DFT results

At the GFN1-xTB (tight binding) level, zinc-blende InP (+2.4% uniaxial strain along [110]) shows a volume of 26.9 Å3/atom. When unstrained InP (F-43m) is measured, the volume is 25.41 Å³/atom (diffraction).